Experiment gives Si0.5Ge0.5 (alloy, amorphous) an optical gap of 1.43 eV (film, hydrogenated a-Si,Ge:H, about 50 at.% Ge, magnetron sputtered, Tauc plot). AM05 gives zinc-blende SiGe (pressure: 1 GPa) a calculated energy band gap of 0.46 eV.
DFT-PBEsol gives Ti2NbCAs2 (P3m1) a cell volume per atom of 14.6 Å^3/atom.
Measurements on NbRu2Al (Fm-3m) find a volume of 14.43 Å³/atom (diffraction). PW91 predicts that L21 NbRu<sub>2</sub>Al has a cell volume per atom of 14.8 Å^3/atom.
DFT-PBEsol gives ZrHfGeN (R3m) (ε_[0001] = -3%, uniaxial) (remark: doubtful) a strain energy per atom of 6.068 meV atom⁻¹.
PBE+D3(BJ) gives ZrSeTe (P6<sub>3</sub>mc) a DOS within ~0.2 eV of E<sub>F</sub> of 0.229 states/eV per atom.
DFT-PBE predicts that In<sub>5</sub>P<sub>4</sub>Sb (I-4) (remark: doubtful: it includes the strain energy of another functional's geometry) has a ΔE<sub>f</sub> of -0.21 eV atom⁻¹.
PET-OMAD-S+D3(BJ) (machine-learned potential) predicts that Ga2AlPAs2 (I-4m2) has an elastic stiffness coefficient c<sub>44</sub> of 50.29 GPa.
DFT-PBE gives Cu<sub>3</sub>Bi (Fm-3m) a min. optical phonon freq. at Γ (imag. as negative) of 58.44 cm^-1.
WC gives Ba<sub>2</sub>ZrPbO<sub>6</sub> (P4/mmm) a m<sub>e</sub>* of 0.28 m_e.
DFT-PBE predicts that Li<sub>4</sub>CuAsF<sub>3</sub> (P6/mmm) (pressure: 4.5 GPa) has a calculated energy band gap of 0.00 eV.
DFT-PBE gives SnO<sub>2</sub> (P4<sub>2</sub>/nmc) a directionally averaged hole effective mass (harmonic mean) of 1.065 m_e.
DFT-PBEsol predicts that Ni<sub>3</sub>AgIn<sub>2</sub> (I4mm) has a ΔE<sub>f</sub> of 0.03 eV atom⁻¹.